DFT results

Formula  Space group  Case  experimental value  Theory  Remark  Theoretical energy gap [eV]
tetragonal BaPa<sub>2</sub>O<sub>6</sub>  I4/mmm, No. 139  -  -  HSE06  -  3.43
AlAsO3  P21/c  -  -  HSE06  -  5.82
monoclinic NaCrF<sub>4</sub>  P2<sub>1</sub>/c, No. 14  -  -  r2SCAN+U  -  3.27
FeSb2O3F2  Cmcm  -  -  r2SCAN+U  -  1.91
hexagonal Ca<sub>2</sub>CuZn<sub>2</sub>As<sub>3</sub>  P6<sub>3</sub>/mmc, No. 194  -  -  HSE06  -  0.77
BaSrFe2O5  C2  -  -  r2SCAN+rVV10  -  2.09
orthorhombic Li<sub>2</sub>FeGeO<sub>4</sub>  Pmn2<sub>1</sub>, No. 31  -  -  r2SCAN+U  -  2.17
rhombohedral Mn<sub>3</sub>O(CN<sub>2</sub>)<sub>2</sub>  R-3m, No. 166  -  -  HSE06  -  3.24
La(CN2)F  Cmcm  -  -  HSE06  -  3.95
Pd3P2S8  P-3m1  -  band gap 2.12 eV  HSE06  -  2.60
monoclinic Zr<sub>2</sub>Sn<sub>3</sub>O<sub>10</sub>  C2/m, No. 12  -  -  HSE06  -  4.98
tetragonal Cs<sub>3</sub>Tl<sub>2</sub>Cl<sub>5</sub>  I4/m, No. 87  -  -  HSE06  -  5.07
RbNaIn2Te4  I422  -  -  r2SCAN+rVV10  -  1.21
trigonal CsFe(CO<sub>3</sub>)<sub>2</sub>  P-3, No. 147  -  -  r2SCAN  -  1.69
Li2ZrCl6  P-31m  -  -  HSE06  -  4.53
KNaThF6  P3  -  -  HSE06  -  8.95
rhombohedral RbNdS<sub>2</sub>  R-3m, No. 166  -  -  HSE06  4f levels left out  3.06
Ti3O5  C2/m  -  band gap 0.3 eV (single crystal, 295 K, onset of optical conductivity from polarized reflectivity)  PBE  -  0.00
Na3O(N3)  R-3m  -  -  r2SCANh  -  3.73
orthorhombic BeAl<sub>2</sub>Sb<sub>2</sub>Te  Imm2, No. 44  -  -  HSEsol  -  1.72
vacancy-ordered double perovskite Rb2SnCl6  Fm-3m  -  optical gap 4.42 eV (powder, diffuse reflectance)  HSE06  -  3.89
Hf2B2C  R-3m  -  -  PBE  -  0.00
AgMgF3  R-3c  -  -  HSE06  -  4.28
rhombohedral DyLuS<sub>3</sub>  R32, No. 155  -  -  HSE06  4f levels left out  3.29
KVCl3  P63/mmc  -  -  r2SCAN+U  -  3.34
triclinic LiH<sub>5</sub>TeO<sub>6</sub>  P1, No. 1  spin polarisation off  -  r2SCAN+rVV10  -  3.70
monoclinic ordered Na<sub>0.5</sub>Li<sub>0.5</sub>Sb<sub>2</sub>  C2/m, No. 12  -  -  HSE06  -  0.48
trigonal RbBi<sub>2</sub>F<sub>7</sub>  P-3m1, No. 164  -  -  r2SCAN+rVV10  -  5.38
tetragonal ZrS<sub>4</sub>  P4/nbm, No. 125  -  -  HSEsol  -  1.18
tetragonal Ta<sub>2</sub>O<sub>3</sub>Cl<sub>3</sub>  P4/mmm, No. 123  start: HSE06  -  GW (G0W0@HSE06)  -  2.95
monoclinic CaS<sub>2</sub>O<sub>6</sub>  P2<sub>1</sub>/c, No. 14  -  -  HSE06  -  7.48
orthorhombic CsAgCl<sub>2</sub>  Cccm, No. 66  -  CsAgCl2 (Cmcm): optical gap 4.38 eV (powder, indirect, microcrystals grown with NaCl additive (Na/Ag = 0.5), Tauc plot)  r2SCAN  -  3.30